DFT results

Ba2CoPtN in P4/mmm
functional: HSEsol
remark: not the ground state; doubtful
atomic volume: 22 Å3/atom

Pb3Si3N8 in P-6, hexagonal, (0001) biaxial strain, ε = +1.6%
functional: DFT (r2SCAN)
atomic volume: 14 Å3/atom

TiMoInC in P63mc
functional: hybrid DFT (HSE06)
atomic volume: 14 Å3/atom

Si3GeO8 in Immm, orthorhombic
functional: PET-OMat-S (machine-learned potential)
atomic volume: 8 Å3/atom

Ti2Cl3Br3 in Amm2, orthorhombic, (010) biaxial strain, ε = -1.5%
functional: r2SCAN+D3(BJ)
atomic volume: 25 Å3/atom

CO2 (carbon dioxide) in Pa-3, cubic
functional: r2SCAN+D4
atomic volume: 13 Å3/atom
expt.: volume = 14.82 Å³/atom (150 K, diffraction)

Sn4GeSi3 in Amm2, orthorhombic
functional: DFT (PBEsol)
atomic volume: 27 Å3/atom

Hg2Zn5S4Se3 in R3m, rhombohedral
functional: DFT (PBEsol)
atomic volume: 22 Å3/atom

Sn5S3SeTe in R3m, rhombohedral
functional: DFT (PBEsol)
atomic volume: 26 Å3/atom

MnAl6Pb2 in P-62m
functional: hybrid DFT (HSE06)
remark: doubtful
atomic volume: 20 Å3/atom

Zn2SnPbAs2Sb2 in C2, monoclinic
functional: DFT (PBEsol)
atomic volume: 29 Å3/atom

In4Sn4SbAs3 in P-43m, cubic
functional: BEEF-vdW
atomic volume: 32 Å3/atom

Pb2HfO4 in I4/mmm, tetragonal
functional: hybrid DFT (HSE06)
atomic volume: 15 Å3/atom

6R-tantalum disulphide in R3m, rhombohedral, uniaxial strain ∥ [1-100]: -0.8%
functional: rev-vdW-DF2
atomic volume: 19 Å3/atom
expt.: unstrained TaS2 (Fmm2): volume = 35.06 Å³/atom (diffraction)

Sc3InSe3S3 in R3, rhombohedral
functional: DFT (PBEsol)
atomic volume: 22 Å3/atom

FrKAgAuTe2 in P3m1, trigonal
functional: DFT (PBEsol)
atomic volume: 34 Å3/atom

NbRu8 in I4/mmm, tetragonal
functional: GFN1-xTB (tight binding)
atomic volume: 14 Å3/atom

Ca5PdAg4 in P4/mmm, +0.5% uniaxial strain along [100]
functional: DFT-LDA
atomic volume: 22 Å3/atom

NbP2 (niobium diphosphide) in C2/m, monoclinic, (001) biaxial strain, ε = +3%
functional: DFT (r2SCAN)
atomic volume: 17 Å3/atom

ScVO3 in Pnma, orthorhombic
functional: hybrid DFT (HSE06)
atomic volume: 10 Å3/atom

WCrSi4C6 in P3m1
functional: DFT (r2SCAN)
atomic volume: 11 Å3/atom

cubic CsPbCl3 in Pm-3m, +2% uniaxial strain along [110]
functional: DFT (PBEsol)
atomic volume: 36 Å3/atom
expt.: unstrained CsPbCl3 (Pm-3m): volume = 35.22 Å³/atom (diffraction)

Li2HgSiS2Se2 in Fmm2, orthorhombic
functional: DFT-LDA
atomic volume: 21 Å3/atom

Ga3AlAs3Sb in R3m, rhombohedral
functional: DFT (PBEsol)
atomic volume: 24 Å3/atom

Fr3YLu2S6 in C2/m, monoclinic
functional: DFT (r2SCAN)
atomic volume: 29 Å3/atom

15R-zinc(II) sulfide in R3m, rhombohedral
functional: WC
atomic volume: 19 Å3/atom
expt.: volume = 19.85 Å³/atom (15-layer polytype, diffraction)

CaZrN2 in P4/nmm, tetragonal
functional: DFT (PBEsol)
atomic volume: 16 Å3/atom

BaCaZn2Sn2 in Imm2, orthorhombic, under an applied pressure of 1 GPa
functional: DFT (PBEsol)
atomic volume: 27 Å3/atom

S in C2/c, at 4 GPa
functional: PET-OMAD-S+D3(BJ) (machine-learned potential)
remark: doubtful: it relaxed to a cell whose proportions differ from the given one's by over 8%
atomic volume: 19 Å3/atom
expt.: S (Fddd) at ambient pressure: volume = 25.52 Å³/atom (diffraction)

MgAl2PbO6 in R3, rhombohedral
functional: DFT (PBEsol)
atomic volume: 10 Å3/atom

MgZnC2N4 in R-3m, rhombohedral
functional: mBEEF
atomic volume: 11 Å3/atom

HfNiAl in P-62m, hexagonal, uniaxial strain ∥ [1-100]: -1.2%
functional: CHGNet 0.3.0 (machine-learned potential)
remark: doubtful: it relaxed to a cell whose proportions differ from the given one's by over 8%
atomic volume: 16 Å3/atom